| Compound | Symmetry | Case | measured | Method | Remark | Result |
|---|---|---|---|---|---|---|
| Ga₄BP₅ | #82 | - | - | GFN1-xTB (tight binding) | - | G_VRH 44.45 GPa; Young's modulus (Voigt–Reuss–Hill average) 111.5 GPa; elastic stiffness constant C11 126.1 GPa; elastic stiffness constant C12 44.59 GPa; elastic stiffness constant C13 53.96 GPa; elastic stiffness constant C33 121.4 GPa |
| Sr2Lu2Cu2SeS5 | Cm | - | - | WC | - | electron band mass 0.57 m₀ |
| CsPbIrH₆ | #156 | - | - | DFT (PBEsol) | doubtful | harmonic mean of the directional hole effective masses 1.660 m₀ |
| Cs₅AgCl₄ | #139 | at the lattice parameters of Cs₅AgBr₄ | - | DFT (r2SCAN) | without LO-TO splitting | highest Γ-point phonon frequency 122 1/cm |
| Ba2ZnCd3Al2Si2 | C2 | - | - | PET-OMAD-S (machine-learned potential) | - | θD from elastic constants 294.8 K |
| RhSn2 | I4/mcm | +2% biaxial strain in the (001) plane | - | TM | - | D(E) averaged from about 0.2 eV below to about 0.2 eV above EF 0.381 states/eV per atom; mean in-plane stress (negative in compression) 5.023 GPa |
| SrPbMo2O8 | I-4 | - | - | DFT (r2SCAN) | - | crystallographic density Dx 5.748 g/cm³; average nearest-neighbor distance 1.912 Å; a 5.434 Å; unit cell dimension c 12.03 Å; avg. distance from Pb to its 8 NNs 2.622 Å; avg. distance from Sr to its 8 NNs 2.603 Å |
| beryllium selenide | #129 | +0.5% uniaxial deformation along [100] | BeSe (F-43m): highest zone-centre phonon = 501 cm⁻¹ (film, Raman scattering) | DFT-LDA | without LO-TO splitting | highest Γ-point phonon frequency 619 1/cm |
| NaAgTe | Cmme | - | - | DFT (PBEsol) | doubtful | wavenumber of the lowest-lying optical phonon at the Brillouin zone centre (negative if imaginary) 11.00 1/cm |
| ordered Sn₀.₆Si₀.₄ | #160 | - | - | GFN1-xTB (tight binding) | - | atomic volume 28.7 Å³/atom |
| Ba2ZnO3 | Immm | - | - | M06-HF | - | calculated band gap 8.22 eV |
| GeBi₂STe₃ | #160 | - | - | rev-vdW-DF2 | - | harmonic mean of the directional hole effective masses 0.144 m₀ |